First-principles data

Task: estimate the DFT-PBE result for the (100) face of antiferrodistortive SrTiO3 (film 8.2 angstroms in thickness) (remark: doubtful: the cells may differ in a second way, such as a distortion that only some of them made, so their differences needn't come from the stated change).
Answer: valence band maximum below the vacuum level 6.15 eV
Measurements on SrTiO3 (cubic perovskite, Pm-3m) find an ionisation energy of 7.5 eV ((001) face, photoelectron spectroscopy).

Q: What does DFT-PBEsol give for ScCu3In2O6 (C2/m, monoclinic)?
A: The mean atomic volume is 13.4 Å³ per atom.

Q: What does PBE+D3(BJ) give for a sheet of HfZr2Se6 (R-3) (1 layer)?
A: The conduction-band effective mass is 0.33 m_0.

Task: estimate the DFT-PBEsol result for schreibersite (Fe3P).
Answer: DOS within ~0.4 eV of E_F 0.963 states/eV per atom, spin polarisation of the electronic states near the Fermi level -21.22 % and maximum site-projected spin moment 2.050 Bohr magnetons
Experimentally, it has an ordered moment of 1.84 μB (Fe3P type, for Fe, Fe(II) site, neutron diffraction).